SrVO2(SeO3)F (Pbca): theory against experiment

Volume: calculated: DFT (r2SCAN) 14.1 Å³/atom | measured: 14.10 Å³/atom (293 K, diffraction)